DFT results

[DFT-HSE06] CeOF₂ (space group P4/mmm): calculated Eg (direct) = 3.90 eV, calculated band gap including spin-orbit coupling = 3.58 eV, calculated minimum vertical band gap in the presence of SOC = 3.74 eV
[r²SCAN+rVV10] olivine-type ZnLi₂I₄: calculated Eg (direct) = 3.75 eV, calculated band gap including spin-orbit coupling = 3.33 eV
[GW (G₀W₀@r²SCAN)] high-temperature monoclinic BiPO₄: calculated Eg (direct) = 6.48 eV, Z_VBM = 0.80, QP weight at the CBM = 0.84, calculated band gap including spin-orbit coupling = 5.59 eV, calculated minimum vertical band gap in the presence of SOC = 5.71 eV; vs experiment: band gap = 4.54 eV (powder, diffuse reflectance)
[DFT-HSE06] CuFeO₅P (space group Pnma): calculated Eg (direct) = 3.55 eV
[DFT-HSE06] PdTl₂LiF₆ (space group I4/mmm): calculated Eg (direct) = 2.19 eV
[DFT-HSE06] NaYMgCl6 (space group P-31c): calculated Eg (direct) = 6.45 eV, calculated band gap including spin-orbit coupling = 6.35 eV
[DFT-HSE06] Sr2SnIrO6 (space group P21/c): calculated Eg (direct) = 1.66 eV
[DFT-HSE06] PdFe₂TlBr₈ (space group Cm): calculated Eg (direct) = 1.56 eV